PdCuZnAl (space group P4mm)
functional: r2SCAN
calculated electronic band gap: 0.0 eV

AgTe (space group C2/m)
functional: r2SCAN+rVV10
calculated electronic band gap: 0.0 eV
experiment: AgTe (orthorhombic, Pnma): band gap 0.73 eV

ErP3O9 (space group Cc)
functional: HSE06
remark: 4f levels left out
calculated electronic band gap: 7.7 eV

YAsS4 (space group P-1)
functional: HSE06
calculated electronic band gap: 2.4 eV

Sr2LaPaAs4 (space group P2/m)
functional: r2SCAN+rVV10
calculated electronic band gap: 0.6 eV

cristobalite-type boron arsenate (space group I-4)
functional: HSE06
calculated electronic band gap: 6.9 eV

SrYAl (space group Cmcm)
functional: r2SCAN
calculated electronic band gap: 0.0 eV

CoTaTe2 (space group P3m1)
functional: r2SCAN+rVV10
calculated electronic band gap: 0.5 eV

Sr2SiS4 (space group Ama2)
functional: HSE06
calculated electronic band gap: 4.4 eV
experiment: Sr2SiS4 (monoclinic P21/m): band gap 4.35 eV (powder, diffuse reflectance)

Rb4NaPu3O12 (space group C2/m)
functional: r2SCAN+U
calculated electronic band gap: 1.0 eV

Ba2ErInS5 (space group Cmc21)
functional: r2SCAN+rVV10
remark: 4f levels left out
calculated electronic band gap: 2.2 eV

ordered Mg2.5Zn0.5Ag2 (space group P4/mmm)
functional: r2SCAN
calculated electronic band gap: 0.0 eV

RhTi2Se4 (space group C2/m)
functional: r2SCAN
calculated electronic band gap: 0.0 eV

C10H8AgCuN5O8 (space group P-1)
functional: HSE06
calculated electronic band gap: 3.0 eV

Ba3SrBi2S (space group Immm)
functional: r2SCAN+rVV10
calculated electronic band gap: 0.8 eV

Ba5Dy8Zn4O21 (space group I4/m)
functional: HSE06
remark: 4f levels left out
calculated electronic band gap: 4.9 eV